Calculations on ordered Cd₀.₅Hg₀.₅Te (P4̄m2) (m/n superlattice, m = 4, n = 4) with r²SCAN yield a lattice thermal conductivity (κxx + κyy + κzz)/3 at 300 K of 1.109 W/mK, a lattice thermal conductivity perpendicular to the c axis at 300 K of 1.135 W/mK and a mean phonon thermal conductivity κph at 300 K, excluding phonon-isotope scattering of 1.113 W/mK. With PET-MAD-S 1.6 (machine-learned potential), we obtain for hexagonal La₂O₃ (under +3.6% shear between [11̄00] and [0001]) a lattice thermal conductivity (κxx + κyy + κzz)/3 at 300 K of 2.843 W/mK, a lattice thermal conductivity perpendicular to the c axis at 300 K of 2.915 W/mK, a lattice contribution to the c-axis thermal conductivity at 300 K of 2.699 W/mK and a mean phonon thermal conductivity κph at 300 K, excluding phonon-isotope scattering of 2.844 W/mK. Calculations on ordered Zn₀.₇₅Hg₀.₂₅S (P4̄3m) with PBEsol yield a lattice thermal conductivity (κxx + κyy + κzz)/3 at 300 K of 5.561 W/mK and a mean phonon thermal conductivity κph at 300 K, excluding phonon-isotope scattering of 5.850 W/mK. Calculations on ordered Zn₀.₅Cd₀.₅S (Pmc2₁) with r²SCAN yield a lattice thermal conductivity (κxx + κyy + κzz)/3 at 300 K of 11.78 W/mK and a mean phonon thermal conductivity κph at 300 K, excluding phonon-isotope scattering of 12.44 W/mK. With PET-OMat-S (machine-learned potential), we obtain for rhombohedral KNbO₃ a lattice thermal conductivity (κxx + κyy + κzz)/3 at 300 K of 7.759 W/mK, a lattice thermal conductivity perpendicular to the c axis at 300 K of 7.768 W/mK, a lattice contribution to the c-axis thermal conductivity at 300 K of 7.740 W/mK and a mean phonon thermal conductivity κph at 300 K, excluding phonon-isotope scattering of 7.796 W/mK. When KNbO3 (orthorhombic, Amm2) is measured, the thermal conductivity is 4 W/(m K). Calculations on ordered Cd₀.₇₅Zn₀.₂₅S (P3m1) with PET-OMat-S (machine-learned potential) yield a lattice thermal conductivity (κxx + κyy + κzz)/3 at 300 K of 7.823 W/mK, a lattice thermal conductivity perpendicular to the c axis at 300 K of 7.699 W/mK, a lattice contribution to the c-axis thermal conductivity at 300 K of 8.069 W/mK and a mean phonon thermal conductivity κph at 300 K, excluding phonon-isotope scattering of 8.111 W/mK. Calculations on Ag₂ScAlO₄ (P3̄m1) (m/n superlattice, m = 1, n = 1) with r²SCAN yield a lattice thermal conductivity (κxx + κyy + κzz)/3 at 300 K of 20.16 W/mK, a lattice thermal conductivity perpendicular to the c axis at 300 K of 18.73 W/mK and a mean phonon thermal conductivity κph at 300 K, excluding phonon-isotope scattering of 20.31 W/mK. Calculations on cubic SrF2 (Fm-3m) (started as fluorite) with PBEsol yield a lattice thermal conductivity (κxx + κyy + κzz)/3 at 300 K of 8.030 W/mK and a mean phonon thermal conductivity κph at 300 K, excluding phonon-isotope scattering of 8.041 W/mK. When SrF2 (Fm-3m) is measured, the thermal conductivity is 0.1 W/(cm K). Calculations on ordered HgS₀.₅Se₀.₅ (I4̄2d) with PBEsol (remark: doubtful) yield a lattice thermal conductivity (κxx + κyy + κzz)/3 at 300 K of 1.038 W/mK, a lattice contribution to the c-axis thermal conductivity at 300 K of 1.052 W/mK and a mean phonon thermal conductivity κph at 300 K, excluding phonon-isotope scattering of 1.040 W/mK. With PET-OMat-S (machine-learned potential), we obtain for NaMgAs (P4/nmm) a lattice thermal conductivity (κxx + κyy + κzz)/3 at 300 K of 1.824 W/mK, a lattice thermal conductivity perpendicular to the c axis at 300 K of 2.168 W/mK, a lattice contribution to the c-axis thermal conductivity at 300 K of 1.136 W/mK and a mean phonon thermal conductivity κph at 300 K, excluding phonon-isotope scattering of 1.857 W/mK. Calculations on CsLaS2 (R-3m) with PET-OMat-S (machine-learned potential) yield a lattice thermal conductivity (κxx + κyy + κzz)/3 at 300 K of 2.476 W/mK, a lattice thermal conductivity perpendicular to the c axis at 300 K of 2.864 W/mK, a lattice contribution to the c-axis thermal conductivity at 300 K of 1.701 W/mK and a mean phonon thermal conductivity κph at 300 K, excluding phonon-isotope scattering of 2.480 W/mK. With r²SCAN, we obtain for BaMgS₂ (Pnma) a lattice thermal conductivity (κxx + κyy + κzz)/3 at 300 K of 2.639 W/mK and a mean phonon thermal conductivity κph at 300 K, excluding phonon-isotope scattering of 2.674 W/mK. Calculations on zinc-blende SiGe (F-43m) with PET-MAD-S 1.6 (machine-learned potential) yield a lattice thermal conductivity (κxx + κyy + κzz)/3 at 300 K of 152.1 W/mK and a mean phonon thermal conductivity κph at 300 K, excluding phonon-isotope scattering of 218.2 W/mK. Calculations on TiSnO₄ (Pmma) (m/n superlattice, m = 2, n = 2) with PET-OMAD-S (machine-learned potential) yield a lattice thermal conductivity (κxx + κyy + κzz)/3 at 300 K of 5.532 W/mK and a mean phonon thermal conductivity κph at 300 K, excluding phonon-isotope scattering of 5.554 W/mK. With r²SCAN, we obtain for Li2MgZnN2 (R3m) a lattice thermal conductivity (κxx + κyy + κzz)/3 at 300 K of 8.924 W/mK, a lattice thermal conductivity perpendicular to the c axis at 300 K of 8.861 W/mK, a lattice contribution to the c-axis thermal conductivity at 300 K of 9.049 W/mK and a mean phonon thermal conductivity κph at 300 K, excluding phonon-isotope scattering of 9.180 W/mK. With PET-MAD-S 1.6 (machine-learned potential), we obtain for Ga₅AlP₅As (P3m1) a lattice thermal conductivity (κxx + κyy + κzz)/3 at 300 K of 59.62 W/mK, a lattice thermal conductivity perpendicular to the c axis at 300 K of 65.56 W/mK, a lattice contribution to the c-axis thermal conductivity at 300 K of 47.72 W/mK and a mean phonon thermal conductivity κph at 300 K, excluding phonon-isotope scattering of 62.17 W/mK. Calculations on ordered Mg₀.₄Zn₀.₆O (R3̄m) with r²SCAN yield a lattice thermal conductivity (κxx + κyy + κzz)/3 at 300 K of 8.521 W/mK, a lattice thermal conductivity perpendicular to the c axis at 300 K of 9.591 W/mK, a lattice contribution to the c-axis thermal conductivity at 300 K of 6.380 W/mK and a mean phonon thermal conductivity κph at 300 K, excluding phonon-isotope scattering of 8.708 W/mK. With PET-OMat-S (machine-learned potential), we obtain for GaAl3N4 (R-3m) (+0.75% uniaxial strain along [1-100]) a lattice thermal conductivity (κxx + κyy + κzz)/3 at 300 K of 14.43 W/mK, a lattice thermal conductivity perpendicular to the c axis at 300 K of 17.29 W/mK, a lattice contribution to the c-axis thermal conductivity at 300 K of 8.688 W/mK and a mean phonon thermal conductivity κph at 300 K, excluding phonon-isotope scattering of 14.48 W/mK. With PET-OMat-S (machine-learned potential), we obtain for Al₂O₃ (R3m) a lattice thermal conductivity (κxx + κyy + κzz)/3 at 300 K of 14.65 W/mK, a lattice thermal conductivity perpendicular to the c axis at 300 K of 14.30 W/mK, a lattice contribution to the c-axis thermal conductivity at 300 K of 15.35 W/mK and a mean phonon thermal conductivity κph at 300 K, excluding phonon-isotope scattering of 14.67 W/mK. In the lab, Al2O3 (corundum, R-3c) shows a thermal conductivity of 0.3 W/(cm K) (in the basal plane, 298 K). In the lab, Al2O3 (sapphire, R-3c) shows a thermal conductivity of 40 W/(m K) (single crystal, along c, 298 K). In the lab, Al2O3 (α, R-3c) shows a thermal conductivity of 36 W/(m K) (298 K, dense). With r²SCAN, we obtain for K₂LiOCl (P4/mmm) a lattice thermal conductivity (κxx + κyy + κzz)/3 at 300 K of 4.745 W/mK, a lattice thermal conductivity perpendicular to the c axis at 300 K of 2.213 W/mK, a lattice contribution to the c-axis thermal conductivity at 300 K of 9.809 W/mK and a mean phonon thermal conductivity κph at 300 K, excluding phonon-isotope scattering of 4.840 W/mK. With PET-MAD-S 1.6 (machine-learned potential), we obtain for TiGe₃O₈ (P2/m) a lattice thermal conductivity (κxx + κyy + κzz)/3 at 300 K of 21.32 W/mK and a mean phonon thermal conductivity κph at 300 K, excluding phonon-isotope scattering of 21.89 W/mK. Calculations on ordered Mg₀.₁₂₅Cd₀.₈₇₅Te (P3m1) with PET-OMat-S (machine-learned potential) yield a lattice thermal conductivity (κxx + κyy + κzz)/3 at 300 K of 3.449 W/mK, a lattice thermal conductivity perpendicular to the c axis at 300 K of 3.233 W/mK, a lattice contribution to the c-axis thermal conductivity at 300 K of 3.881 W/mK and a mean phonon thermal conductivity κph at 300 K, excluding phonon-isotope scattering of 3.497 W/mK. Calculations on zinc-blende SiC with r²SCAN yield a lattice thermal conductivity (κxx + κyy + κzz)/3 at 300 K of 479.4 W/mK and a mean phonon thermal conductivity κph at 300 K, excluding phonon-isotope scattering of 560.6 W/mK. Experimentally, it has a thermal conductivity of 490 W/(m K) (β (3C), single crystal, 300 K). With PET-OMat-S (machine-learned potential), we obtain for Ga₃P₂Sb (I4̄m2) ((001) biaxial strain, ε = +2.4%) a lattice thermal conductivity (κxx + κyy + κzz)/3 at 300 K of 18.99 W/mK, a lattice thermal conductivity perpendicular to the c axis at 300 K of 22.21 W/mK and a mean phonon thermal conductivity κph at 300 K, excluding phonon-isotope scattering of 19.52 W/mK. With PET-OMat-S+D3(BJ) (machine-learned potential), we obtain for 2H-WSe₂ a lattice thermal conductivity (κxx + κyy + κzz)/3 at 300 K of 34.48 W/mK, a lattice thermal conductivity perpendicular to the c axis at 300 K of 50.42 W/mK, a lattice contribution to the c-axis thermal conductivity at 300 K of 2.616 W/mK and a mean phonon thermal conductivity κph at 300 K, excluding phonon-isotope scattering of 37.64 W/mK. In experiments on it, the thermal conductivity is 2.45 W/(m K) (along c, 295 K, time-domain thermoreflectance), the thermal conductivity is 40 W/(m K) (in the basal plane, 295 K, time-domain thermoreflectance) and the thermal conductivity is 2.2 W/(m K) (along c, 295 K, time-domain thermoreflectance). With r²SCAN, we obtain for Cd2SeS (P3m1) (4 + 4 superlattice) (remark: doubtful: the k-mesh, or the interpolation on it, may be too coarse) a lattice thermal conductivity (κxx + κyy + κzz)/3 at 300 K of 5.563 W/mK, a lattice thermal conductivity perpendicular to the c axis at 300 K of 5.986 W/mK, a lattice contribution to the c-axis thermal conductivity at 300 K of 4.717 W/mK and a mean phonon thermal conductivity κph at 300 K, excluding phonon-isotope scattering of 5.711 W/mK. Calculations on AlB₂N₃ (Imm2) (under uniaxial strain of -1% in the [010] direction) with PET-OMAD-S (machine-learned potential) yield a lattice thermal conductivity (κxx + κyy + κzz)/3 at 300 K of 138.4 W/mK and a mean phonon thermal conductivity κph at 300 K, excluding phonon-isotope scattering of 146.5 W/mK. With PBEsol, we obtain for ordered Mg₀.₅Zn₀.₅Te (P4̄m2) (m/n superlattice, m = 4, n = 4) a lattice thermal conductivity (κxx + κyy + κzz)/3 at 300 K of 7.325 W/mK, a lattice thermal conductivity perpendicular to the c axis at 300 K of 8.036 W/mK, a lattice contribution to the c-axis thermal conductivity at 300 K of 5.903 W/mK and a mean phonon thermal conductivity κph at 300 K, excluding phonon-isotope scattering of 7.531 W/mK. Calculations on CaZn₂P₂ (P3̄m1) ((0001) biaxial strain, ε = -3%) with PET-OMat-S (machine-learned potential) yield a lattice thermal conductivity (κxx + κyy + κzz)/3 at 300 K of 6.047 W/mK, a lattice thermal conductivity perpendicular to the c axis at 300 K of 6.820 W/mK, a lattice contribution to the c-axis thermal conductivity at 300 K of 4.501 W/mK and a mean phonon thermal conductivity κph at 300 K, excluding phonon-isotope scattering of 6.224 W/mK. Experimentally, unstrained CaZn2P2 (P-3m1) has a thermal conductivity of 3.3 W/(m K) (295 K, experimental lattice thermal conductivity). With PET-OMAD-S (machine-learned potential), we obtain for wulfenite (PbMoO4) (I41/a) (at 6 GPa) a lattice thermal conductivity (κxx + κyy + κzz)/3 at 300 K of 2.240 W/mK, a lattice thermal conductivity perpendicular to the c axis at 300 K of 2.345 W/mK, a lattice contribution to the c-axis thermal conductivity at 300 K of 2.030 W/mK and a mean phonon thermal conductivity κph at 300 K, excluding phonon-isotope scattering of 2.248 W/mK. Experimentally, PbMoO4 (I41/a) at ambient pressure has a thermal conductivity of 1.5 W/(m K) (295 K, quoted from Pinnow et al.) and a thermal conductivity of 1.5 W/(m K) (along c). With r²SCAN, we obtain for ordered Cd₀.₅Hg₀.₅S (P3m1) (m/n superlattice, m = 2, n = 2) a lattice thermal conductivity (κxx + κyy + κzz)/3 at 300 K of 1.563 W/mK, a lattice thermal conductivity perpendicular to the c axis at 300 K of 1.844 W/mK and a mean phonon thermal conductivity κph at 300 K, excluding phonon-isotope scattering of 1.585 W/mK. Calculations on Mg₂ZnO₃ (I4/mmm) (pressure: 16 GPa) with r²SCAN yield a lattice thermal conductivity (κxx + κyy + κzz)/3 at 300 K of 39.79 W/mK, a lattice thermal conductivity perpendicular to the c axis at 300 K of 45.19 W/mK and a mean phonon thermal conductivity κph at 300 K, excluding phonon-isotope scattering of 42.18 W/mK.